* CaGa4 (010) surface (space group C2/m), 6.1 Å film: r2SCAN density of states within about 0.2 eV of the Fermi level 0.274 states/eV per atom
* AgCuInGaSe4 (space group I-4), copper-site zinc, 1 in 4: r2SCAN+rVV10+SOC (remark: doubtful: it includes the strain energy of another functional's geometry) substitution energy 0.15 eV
* Sn2NiF6, nickel-site gallium in a sheet, 1 in 4: LDA+U net spin moment of the cell 5 μB, largest spin moment on one atom 1.513 μB
* wurtzite ZnSe (space group P63mc), Ru substituting for Zn, 1 in 18: TASK (remark: doubtful: a missing or small moment may come from starting with too little spin, or none) net spin moment of the cell 2 μB, largest spin moment on one atom 1.559 μB
* MnPt2Cu6 (space group C2/m): HSE06 (remark: not the ground state) density of states within about 0.2 eV of the Fermi level 0.249 states/eV per atom, spin polarisation near the Fermi level -5.16 %, largest spin moment on one atom 4.264 μB
* TiB (space group Cmcm): r2SCAN volume 10.6 Å³ per atom [experimental value: TiB (Pnma): volume 10.67 Å³/atom (diffraction)]
* CoPd2 (100) surface (space group C2/m), 9.7 Å film: PBEsol+DMFT largest lasting moment of a d shell in the paramagnet 1.848 μB, largest instantaneous moment of a d shell 2.009 μB, mass enhancement of the quasiparticles 4.070
* ZrCu7Al5 (space group Cm), neutral Cu vacancy (site 2 of 3), 26-atom cell, from the pure elements: PET-OMat-S (machine-learned potential) formation energy 1.28 eV
* Mg7Sb (space group P-6m2), magnesium-site silver (site 2 of 3), 1 in 42: optB88-vdW (remark: doubtful) density of states within about 0.4 eV of the Fermi level 0.381 states/eV per atom
* Cd5B3O9F (space group Cm), neutral Cd vacancy (next to 2 F and 4 O), 36-atom cell: WC calculated widest gap near the Fermi level 1.900 eV, calculated gap between filled and empty levels 0.000 eV
* Fe3Al, film with its surfaces parallel to the (10-10) planes, about 9 Å thick ({10-10} on the underlying hexagonal axes): PBEsol lattice constant a 4.115 Å, lattice constant b 5.107 Å, mean distance to the nearest neighbour 2.429 Å, height between the outermost atoms 7.412 Å
* InGa2AlO6 (11-20) surface (space group R-3), 5.2 Å film: r2SCAN electron affinity 4.74 eV
* Y2IrSi2 (100) surface (space group P4/mbm), 6.4 Å film: optB88-vdW (remark: doubtful: it includes the strain energy of another functional's geometry) surface energy 1.69 J/m²
* Ag4Cu (space group P4/mmm): r2SCAN+rVV10 formation energy 0.05 eV per atom
* Rb4CdP2 (space group R-3m): PBEsol+D3(BJ) mean electron effective mass 0.27 electron masses
* HfPd12In3 (space group P4/mmm), palladium-site lithium (site 2 of 5), 1 in 24: PET-OMAD-S (machine-learned potential) substitution energy -0.46 eV